Calculated properties

Calculations on LaIr3Rh2 (space group P6/mmm) with PBEsol yield an average volume per atom of 17.2 A^3/atom. With optB86b-vdW, we obtain for SbAlSe3 (space group R3m) an average volume per atom of 24.1 A^3/atom. Calculations on InGa4P2Bi3 (space group I-4m2) with MACE-MPA-0 (machine-learned potential) yield a ΔH_f of -0.09 eV/atom. With mBJ, we obtain for CsRbLi4BiSb (space group Pmm2) (remark: doubtful) a harmonic average of the effective mass of holes over crystal directions of 0.447 m_0. With EV93, we obtain for CdIn2SiO6 (space group R3) (+2.25% biaxial strain in the (0001) plane) a calculated VBM–CBM gap of 1.58 eV. Calculations on In2Al2N3Sb (space group Cm) with SevenNet-l3i5 (machine-learned potential) yield a lowest optical phonon frequency at Γ (imaginary shown as negative) of 45.48 cm^-1. With MS-PBEl, we obtain for TaW (space group Cmmm) a density of electronic states g(E) within roughly 0.2 eV on either side of the Fermi level of 0.722 states/eV per atom and a Fermi velocity averaged over the Fermi surface of 6.733 10⁵ m/s. With r²SCAN, we obtain for ordered Mg0.2Cd0.2Zn0.6S (space group R3m) (biaxial ε_∥ = +2%, (0001) plane) (remark: without LO-TO splitting) a highest optical phonon frequency at Γ of 387 cm^-1. Calculations on MgAgI3 (space group R-3) with PBEsol yield a static relative permittivity of 7.3. Calculations on CaAlInO4 (space group P21/m) with HSE06 yield a ΔH_f of -2.53 eV/atom. With PBEsol, we obtain for PdGeTe (space group F-43m) a bulk modulus K of 97 GPa. With PBEsol, we obtain for ordered In0.5Ga0.5N (space group P-4m2) a mean phonon thermal conductivity κ_ph at a temperature of 300 K of 91.65 W/(m·K), a κ_L (⊥ c, 300 K) of 100.3 W/(m·K) and a directionally averaged lattice thermal conductivity at 300 K without isotope scattering of 98.22 W/(m·K). With HSE06, we obtain for NbIrNiAl (space group F-43m) a ΔH_f of -0.64 eV/atom. With rVV10, we obtain for CaThI2Br4 (space group C2) a ΔH_f of -2.00 eV/atom. With PBEsol, we obtain for VMo2 (space group Cmcm) a calculated VBM–CBM gap of 0.00 eV. Calculations on RbHS (space group Cmcm) (at a pressure of 1.5 GPa) with MS-PBEl yield a calculated lowest direct band-gap energy E_dir of 3.946 eV. With LDA, we obtain for ZrAuIn (space group P63mc) a ΔH_f of -0.53 eV/atom. Calculations on K2HgSiSe4 (space group I-42m) with LDA yield a harmonic average of the effective mass of holes over crystal directions of 0.942 m_0. With PBEsol, we obtain for KTlCu4Nb2S8 (space group Pm) a calculated VBM–CBM gap of 1.48 eV. With HSE06, we obtain for CuZn2WAs4 (space group I-42m) (remark: without LO-TO splitting) a highest optical phonon frequency at Γ of 268 cm^-1. Calculations on SO2 (space group P212121) (at a pressure of 2 GPa) with HSE06+D3(BJ) yield an average volume per atom of 15.4 A^3/atom. In the lab, SO2 (Aea2) at ambient pressure shows a volume of 18.45 Å³/atom (143 K, diffraction). Calculations on NiAs-type MgSe with PBEsol yield an average volume per atom of 20.3 A^3/atom. Calculations on CaPdBi2O6 (space group R3) with HISS yield a calculated lowest direct band-gap energy E_dir of 3.145 eV. With r²SCAN, we obtain for Nb6RhNi (space group Pm-3) a λ_e-ph of 0.510 and an electron mean free path (EMFP) at 300 K of 2.811 nm.